DFT results

Crystal & Space group & Case & Method & Volume per atom [Å³/atom] & measured \\
\hline
Na2YScSe4 & P2/m & - & r2SCAN meta-GGA & 24.3 & - \\
tetragonal copper indium diselenide (CuInSe₂) & P-4m2 & biaxially strained by -1.5% in the (001) plane & DFT-LDA & 23.9 & unstrained CuInSe2 (I-42d): volume = 24.29 Å³/atom (diffraction) \\
LaAu2ZnAl & I-4m2 & - & DFT (PBEsol) & 20.5 & - \\
tetragonal CaIrPtSi₂ & I-4m2 & - & optB86b-vdW & 16.8 & - \\
Mg2Pb2S3Se & R3m & - & PET-OMat-S (machine-learned potential) & 29.7 & - \\
rhombohedral Na₂SiTeO₆ & R3 & - & vdW-DF3-opt1 & 11.5 & - \\
rhombohedral La₃BiO₆ & R-3 & - & SCAN+rVV10 & 17.9 & - \\
tetragonal Cu₂TlAlS₄ & I-4 & - & r2SCAN+SOC & 20.2 & - \\